Computed values

Crystal & Symmetry & Case & Method & Volume [Å³ per atom] & measured \\
\hline
CaO6Pb2W & C2/m & - & r2SCAN meta-GGA & 14.2 & - \\
MgO5SiSn & Cc & - & r2SCAN meta-GGA & 11.9 & - \\
zinc-blende indium antimonide & F-43m & - & LAK & 37.6 & volume = 33.98 Å³/atom (diffraction) \\
Be2PbSeSnTe3 & Pm & - & SevenNet-l3i5 (machine-learned potential) & 28.4 & - \\
MgPb7SSe7 & P3m1 & - & DFT (PBEsol) & 33.4 & - \\
CaZnSi2 & R-3m & - & r2SCAN-L & 19.5 & - \\
SrCa2LaRu & P4/mmm & - & r2SCAN meta-GGA & 36.2 & - \\
chalcopyrite silver gallium sulfide & I-42d & - & SevenNet-l3i5 (machine-learned potential) & 22.2 & volume = 21.15 Å³/atom (diffraction) \\
Ga5N3O3 & Pmm2 & - & vdW-DF-cx & 12.5 & - \\
AsIn3N2 & P3m1 & - & HSE06 hybrid DFT & 19.1 & - \\
CdTe3Zn2 & P31m & - & PET-OMat-S (machine-learned potential) & 31.7 & - \\
CoInNiSc & F-43m & - & HSE06 hybrid DFT & 15.6 & - \\
AsBaRu & P4/nmm & +2% (001) biaxial strain & PET-OMat-S (machine-learned potential) & 30.4 & - \\
NbS5V & P2_1/m & - & rVV10 & 22.4 & - \\
Al3As4In2P & R3m & - & r2SCAN meta-GGA & 24.5 & - \\
CaCdHf2O6 & Imm2 & - & MACE-MPA-0 (machine-learned potential) & 13.0 & - \\